Simulation summary

compound; symmetry; system; theory; remark; result; observed
triclinic Au₄TeSeS₆; #1; with the lattice vectors of Ag₄TeSeS₆; hybrid DFT (HSE06); -; calculated VBM–CBM gap 1.77 eV; -
monoclinic HfSn₃SSe₇; #8; -; hybrid DFT (HSE06); -; calculated min. direct gap 0.999 eV; -
FeS2I; C2/m; +3% biaxial strain in the (001) plane; DFT-PBEsol; -; "DOS within ~0.4 eV of E_F 0.852 states/eV per atom; largest on-site spin moment 0.536 μB; mean in-plane normal stress in the tension-positive convention 4.538 GPa"; -
orthorhombic Ag₅ZnLa₄; #38; -; hybrid DFT (HSE06); -; calculated VBM–CBM gap 0.00 eV; -
CaTi2O4-type Al₂MgO₄; -; -; rigid-ion Morse (force field); -; bulk modulus B_0 233 GPa; bulk modulus = 204 GPa (powder, X-ray diffraction in a helium-loaded diamond anvil cell)
scheelite-type MoCaO₄; #88; -; HISS; doubtful; directionally averaged hole effective mass (harmonic mean) 1.983 m0; -
Cd3P2O8; P-1; -; MACE-MPA-0 (machine-learned potential); without LO-TO splitting; maximum zone-center phonon frequency (no LO-TO splitting) 998 1/cm; -
orthorhombic Fe₂ScY₅O₂; #38; with the lattice vectors of Y₅ScGa₂O₂; hybrid DFT (HSE06); -; net spin moment 0.37 Bohr magnetons per atom; -
tetragonal Fe₂CaB₂; #139; -; DFT-PBEsol; -; "ρ 4.568 g/cm3; mean nearest-neighbour distance 2.174 angstrom; cell length a 3.592 angstrom; cell length c 9.769 angstrom; average of the 16 shortest interatomic distances from the Ca site 3.033 angstrom"; -
rhombohedral BiBaF₆; #166; P = 2 GPa; r2SCAN+rVV10; -; calculated VBM–CBM gap 0.00 eV; -
trigonal CoMoW; #156; -; DFT (r2SCAN); -; "cell length a 2.709 angstrom; cell length c 6.857 angstrom; ρ 12.91 g/cm3; mean nearest-neighbour distance 2.687 angstrom"; -
ZrFeCo; Imma; -; DFT (r2SCAN); -; net spin moment 0.92 Bohr magnetons per atom; -
trigonal AgLaSeSO₈; #156; -1.2% biaxial strain parallel to (0001); PET-MAD-S 1.6 (machine-learned potential); -; "elastic strain energy 1.554 meV/atom; mean in-plane normal stress in the tension-positive convention -1.355 GPa"; -
orthorhombic PtCuRuTa; #47; -; hybrid DFT (HSE06); -; DOS within ~0.2 eV of E_F 0.129 states/eV per atom; -
scheelite LuNbO4; I41/a; -; r2SCAN+D3(BJ); doubtful; CBM effective mass 2.32 m0; -
Ca3OTe2; P-3m1; -; MVS; -; CBM effective mass 0.41 m0; -
CSe2; Cmce; at 6 GPa; r2SCAN+rVV10; -; "cell length a 5.686 angstrom; unit-cell edge length b 5.224 angstrom; cell length c 8.444 angstrom; ρ 4.501 g/cm3; mean nearest-neighbour distance 1.691 angstrom; minimum first-shell distance around C 1.691 angstrom"; -
GeSc4STe6; P-3m1; -; r2SCAN+rVV10; -; "ρ 5.199 g/cm3; mean nearest-neighbour distance 2.851 angstrom; cell length a 4.060 angstrom; cell length c 23.50 angstrom; average of the 6 shortest interatomic distances from the Sc site 2.880 angstrom"; -
cubic WCo; #221; -; DFT (LDA); not the ground state; calculated VBM–CBM gap 0.00 eV; -
Cd2STe; Pmc21; -; DFT-PBEsol; -; "cell length a 4.361 angstrom; unit-cell edge length b 7.524 angstrom; cell length c 7.120 angstrom; ρ 5.465 g/cm3; mean nearest-neighbour distance 2.604 angstrom"; -
SrNiO3; P63mc; -0.75% biaxial strain in the (11-20) plane; TASK; -; calculated VBM–CBM gap 1.79 eV; -
tetragonal CuPdSrAsSb; #129; -; MACE-MPA-0 (machine-learned potential); without LO-TO splitting; maximum zone-center phonon frequency (no LO-TO splitting) 161 1/cm; -
hexagonal Ru₆MoCr; #187; uniaxial [11-20] strain of +1%; hybrid DFT (HSE06); doubtful: the cell isn't fully relaxed; "DOS within ~0.2 eV of E_F 0.831 states/eV per atom; elastic strain energy 0.994 meV/atom; uniaxial tensile stress (negative in compression) 3.534 GPa"; -
orthorhombic PdVTa₄; #38; uniaxial [100] strain of +2%; DFT-PBEsol; -; volume 16.4 Å³ per atom; -
orthorhombic Cd₄SeTeS₂; #38; -1.6% biaxial strain parallel to (100); DFT (r2SCAN); -; "elastic strain energy 3.947 meV/atom; mean in-plane normal stress in the tension-positive convention -1.247 GPa"; -
Zr4Ta2SiC4; C2/m; -; DFT (r2SCAN); -; volume 14.6 Å³ per atom; -
Ba2SeH2; I4/mmm; -; DFT-PBEsol; -; elastic Debye temperature θ_D 221.8 K; -
monoclinic Cu₄CaBaO₆; #11; -; hybrid DFT (HSE06); -; calculated min. direct gap 0.963 eV; -
Li2Ni2TeO6; C2/m; -; DFT-PBEsol; not the ground state; "ρ 5.279 g/cm3; mean nearest-neighbour distance 1.996 angstrom; cell length a 5.204 angstrom; unit-cell edge length b 8.862 angstrom; cell length c 5.175 angstrom; lattice parameter β (conventional cell) 110.7 deg"; -
Mg2Pb3S3Se2; Imm2; +1% biaxial strain in the (001) plane; hybrid DFT (HSE06); -; "calculated min. direct gap 1.402 eV; elastic strain energy 1.496 meV/atom; mean in-plane normal stress in the tension-positive convention 1.063 GPa"; -
Cu2ZnSnS4; I-4; at 16 GPa; DFT (r2SCAN); -; volume 17.1 Å³ per atom; Cu2ZnSnS4 (I-4) at ambient pressure: volume = 20.02 Å³/atom (293 K, diffraction)
Re2Co2Pd2GaAl; P-4m2; -; DFT-PBEsol; -; "speed of sound (shear waves, polycrystal) 2.131 km/s; elastic Debye temperature θ_D 303.2 K"; -